First-principles data

1. tetragonal LiSiBO₄ in I4̄: r2SCANh ΔE_f -2.8 eV atom⁻¹
2. A-site-ordered perovskite NaCu₃Ru₄O₁₂: r2SCAN ΔE_f -1.1 eV atom⁻¹
3. TbMnSi in P4/nmm: r2SCAN V/N 19 Å³/atom [experimental value: volume 19.09 Å³/atom (diffraction)]
4. orthorhombic CaCo₅As₃ in Cmcm: r2SCAN V/N 14 Å³/atom